{"formula": "Si3Ge4", "sg": "R-3m", "xc": "r2SCAN", "calculated bandgap [eV]": 0.74}
{"formula": "BaPd2Ag4", "sg": "I4/mmm", "xc": "r2SCAN+SOC", "density of states within about 0.2 eV of the Fermi energy [states/eV per atom]": 0.305}
{"formula": "Ge1 In1 La2", "sg": "P4/mmm, #123", "xc": "PBEsol", "density of states within about 0.2 eV of the Fermi energy [states/eV per atom]": 0.721, "modulus of rigidity (Hill average) [GPa]": 29.81, "polycrystalline Young's modulus (Hill) [GPa]": 76.91, "c11 [GPa]": 99.19, "c12 [GPa]": 49.74, "c13 [GPa]": 42.46}
{"formula": "LaIrSb2", "sg": "P4/nmm", "xc": "r2SCAN", "density of states within about 0.2 eV of the Fermi energy [states/eV per atom]": 0.549}
{"formula": "C4 Mo1 Ti4 W1", "sg": "Pm, #6", "xc": "r2SCAN", "unit cell dimension a [Å]": 5.261, "length of lattice vector b [Å]": 3.038, "c-axis length [Å]": 7.476, "density [g/cm3]": 7.426, "nearest-neighbor distance averaged over all atoms [Å]": 2.110, "lattice angle β of the conventional cell [degrees]": 103.6}
{"formula": "Co2 Ge2 Zr1", "sg": "I4/mmm, #139", "case": "-1.6% (110) biaxial strain", "xc": "optB88-vdW", "density of states within about 0.2 eV of the Fermi energy [states/eV per atom]": 0.667}
{"formula": "kesterite Cu₂ZnSnSe₄", "sg": "I-4, #82", "case": "+2% biaxial strain parallel to (001), zero out-of-plane strain", "xc": "HSE06", "calculated Eg^dir [eV]": 0.662, "experiment": "unstrained Cu2ZnSnSe4 (I-4): band gap = 1.0 eV"}
{"formula": "C3 Ge2 Zr1", "sg": "Imm2, #44", "xc": "HSE06", "calculated Eg^dir [eV]": 1.580}
{"formula": "Ag1 Cu1 Ge1 Hg1 Te4", "sg": "I-4, #82", "xc": "LDA", "lowest q = 0 optical phonon frequency ν_opt (minus sign if imaginary) [1/cm]": 30.58}
{"formula": "Ag2 Pb2 S3", "sg": "C2/m, #12", "xc": "HSE06", "calculated Eg^dir [eV]": 1.693}
{"formula": "NiInGe", "sg": "F-43m", "xc": "PBEsol", "bulk modulus [GPa]": 104}
{"formula": "ZrTiMoPd", "sg": "F-43m", "xc": "HSE06", "remark": "doubtful: it includes the strain energy of another functional's geometry", "ΔEf [eV per atom]": -0.37}
{"formula": "Au2 Sn1 Te3", "sg": "Cmc2₁, #36", "xc": "vdW-DF-cx", "remark": "doubtful: the cells may differ in a second way, such as a distortion that only some of them made, so their differences needn't come from the stated change", "ΔEf [eV per atom]": 0.15}
{"formula": "half-Heusler CuMgBi", "case": "at 3 GPa", "xc": "HSE06", "remark": "without LO-TO splitting", "top zone-centre optical mode [1/cm]": 202}
{"formula": "Ba1 Ca2 S3", "sg": "P-3m1, #164", "xc": "GLLB-SC", "calculated Eg^dir [eV]": 4.717}
{"formula": "Al1 Au1 Nb1", "sg": "P6₃/mmc, #194", "xc": "WC", "atomic volume [Å³ per atom]": 16.5}
{"formula": "Bi2TlO4F", "sg": "C2/m", "xc": "r2SCAN", "lowest q = 0 optical phonon frequency ν_opt (minus sign if imaginary) [1/cm]": 50.73, "mean electronic dielectric constant ε∞": 5.913, "long-wavelength refractive index n∞ averaged over polarisation directions": 2.432}
{"formula": "Ti4PdAg3", "sg": "P4/mmm", "case": "on the lattice of Sc4PdAg3", "xc": "AM05", "density of states within about 0.2 eV of the Fermi energy [states/eV per atom]": 1.462, "spin polarization near the Fermi level [%]": 21.94, "maximum local spin moment [μ_B]": 1.030}
{"formula": "Bi1 Mg2 O6 Sb1", "sg": "R-3, #148", "xc": "HSE06", "calculated bandgap [eV]": 4.10}
{"formula": "Rh1 Ti2", "sg": "I4/mmm, #139", "case": "uniaxial [001] strain of -3%, laterally clamped", "xc": "PET-MAD-S 1.6 (machine-learned potential)", "lowest q = 0 optical phonon frequency ν_opt (minus sign if imaginary) [1/cm]": 197.9}
{"formula": "C1 Hf1 N1 V1", "sg": "P-6m2, #187", "xc": "HSE06", "remark": "doubtful: it includes the strain energy of another functional's geometry", "ΔEf [eV per atom]": -0.95}
{"formula": "Fe2 Mn2 Pd1 Pt1", "sg": "P2/m, #10", "xc": "HSE06", "remark": "not the ground state", "ΔEf [eV per atom]": -0.21}
{"formula": "F6 In1 Na1 Tl2", "sg": "I4/m, #87", "xc": "r2SCAN", "remark": "doubtful", "harmonic mean of the directional hole effective masses [m_e]": 2.223}
{"formula": "In1 Mg5 Pd1", "sg": "P4/mmm, #123", "xc": "r2SCAN-L", "calculated bandgap [eV]": 0.00}
{"formula": "Cu3 Na1 Se2", "sg": "P-3m1, #164", "xc": "PET-OMAD-S (machine-learned potential)", "c44 [GPa]": 14.58, "VRH Poisson's ratio": 0.257, "polycrystalline longitudinal elastic wave velocity vl [km/s]": 2.947, "shear sound speed (polycrystalline) [km/s]": 1.685, "θD^el [K]": 199.5}
{"formula": "SrSiF", "sg": "R-3m", "xc": "LDA", "atomic volume [Å³ per atom]": 19.0}
{"formula": "Al2 As3 B3 Sb2", "sg": "Imm2, #44", "case": "at 4 GPa", "xc": "r2SCAN", "unit cell dimension a [Å]": 3.647, "length of lattice vector b [Å]": 3.706, "c-axis length [Å]": 27.24, "density [g/cm3]": 5.004, "nearest-neighbor distance averaged over all atoms [Å]": 2.214, "shortest bond length from Al to its first coordination sphere [Å]": 2.381}
{"formula": "Au2 Cu1 Sc3", "sg": "P4/mmm, #123", "xc": "PBEsol", "lowest q = 0 optical phonon frequency ν_opt (minus sign if imaginary) [1/cm]": 57.74}
{"formula": "NaInSTe", "sg": "Cc", "xc": "PBEsol", "average electron effective mass [m_e]": 0.22}
{"formula": "As3 B2 Ga2 Sb1", "sg": "R3m, #160", "case": "lattice parameters set to Ga₂B₂P₃Sb values", "xc": "MACE-MPA-0 (machine-learned potential)", "remark": "without LO-TO splitting", "top zone-centre optical mode [1/cm]": 534}
{"formula": "Ag1 Br6 Ca2 Li1", "sg": "R3, #146", "case": "uniaxial strain ε = +4.5% along [1-100]", "xc": "LDA", "calculated bandgap [eV]": 2.86}
{"formula": "Ti1 V3", "sg": "P4/mmm, #123", "xc": "AM05+SOC", "density of states within about 0.2 eV of the Fermi energy [states/eV per atom]": 2.021}